First-principles data

At the SOGGA11 level, monoclinic Hf$_{2}$PtSi$_{2}$ (space group C2/m, #12) shows a density of states within about 0.2 eV of the Fermi energy of 0.365 states/eV per atom.
According to DFT (r2SCAN), monoclinic Ca$_{2}$IrGaO$_{6}$ (space group C2/m, #12) has a volume per atom of 11.4 Å³ per atom.
At the r2SCAN+SOC level, triclinic Zn$_{2}$In$_{2}$GaGe (space group P$\bar{1}$, #2) (P-1 order with 33% unlike pairs) (remark: doubtful: it includes the strain energy of another functional's geometry) shows an energy difference ΔE with respect to the P1 ordered configuration of 4.390 meV/atom.
At the MACE-MPA-0 (machine-learned potential) level, rhombohedral ordered Hg$_{0.4}$Zn$_{0.6}$S$_{0.4}$Te$_{0.6}$ (space group R3m, #160) shows a stiffness matrix element C44 of 14.51 GPa, a Poisson's ratio (Voigt–Reuss–Hill average) of 0.333, a longitudinal sound velocity v$_{l}$ (polycrystalline) of 3.272 km/s, a polycrystalline shear wave velocity of 1.638 km/s and a Debye temperature Θ$_{D}$ from the average sound velocity of 178.8 K.
At the hybrid DFT (HSE06) level, 3R-ScCuO$_{2}$ shows a unit-cell parameter a of 3.229 Å, a unit-cell edge length c of 17.11 Å, a theoretical density of 4.531 g/cc and a mean nearest-neighbour (NN) spacing of 1.908 Å. When ScCuO2 (R-3m) is measured, a = 3.216, c = 17.089 Å (3-layer polytype, diffraction).
According to MACE-MPA-0 (machine-learned potential), MgMnCoPt (space group F-43m) has a lowest optical phonon frequency at Γ (imaginary shown as negative) of 159.7 cm^-1.
At the RPA@r2SCAN level, WCu3 (space group I4/mmm) (remark: doubtful: it includes the strain energy of another functional's geometry) shows a formation energy from the elements of 0.47 eV/atom.
According to r2SCAN+D3(BJ), monoclinic MgGeO$_{3}$ (space group P2$_{1}$/m, #11) (+3% uniaxial strain along [010]) has a volume per atom of 12.1 Å³ per atom. Measurements on unstrained MgGeO3 (C2/c) find a volume of 10.88 Å³/atom (293 K, diffraction).
According to PET-MAD-S 1.6 (machine-learned potential), trigonal Sr$_{6}$Pt$_{2}$Au (space group P$\bar{3}$1m, #162) (+2.4% biaxial strain in the (0001) plane) has a total energy per atom referenced to zero strain of 6.101 meV/atom and a mean biaxial stress (tension positive) of 1.030 GPa.
According to DFT (LDA), tetragonal Cr$_{2}$MoAg$_{12}$ (space group I4/m, #87) has a magnetic moment per atom of 0.53 μB per atom.
According to hybrid DFT (HSE06), tetragonal ordered Ag$_{2}$Te$_{0.5}$Se$_{2.5}$ (space group I4/m, #87) (remark: doubtful: it includes the strain energy of another functional's geometry) has a formation energy from the elements of -0.03 eV/atom.
At the hybrid DFT (HSE06) level, orthorhombic HfIrNi (space group Cmcm, #63) shows a volume per atom of 15.6 Å³ per atom.